According to r2SCAN+U (U by linear response), potassium trichloronickelate(II) (KNiCl$_{3}$) (space group Pm$\bar{3}$m, #221) (element: Ni) has a r2SCAN bandgap with only the r2SCAN-derived Hubbard U of 3.57 eV.
At the r2SCAN+U (U by linear response) level, VCl2 (space group Pnn2) (element: V) shows a r2SCAN bandgap with only the r2SCAN-derived Hubbard U of 5.68 eV.
Experimentally, Fe2LuO4 (R-3m) has a band gap of 0.5 eV (optical spectroscopy). At the r2SCAN+U (U by linear response) level, Fe$_{2}$LuO$_{4}$ (space group Pm, #6) shows a r2SCAN bandgap with only the r2SCAN-derived Hubbard U of 2.66 eV.
At the r2SCAN+U (U by linear response) level, PdCoRb$_{2}$F$_{6}$ (space group Fm$\bar{3}$m, #225) (element: Pd) shows a r2SCAN bandgap with only the r2SCAN-derived Hubbard U of 4.23 eV.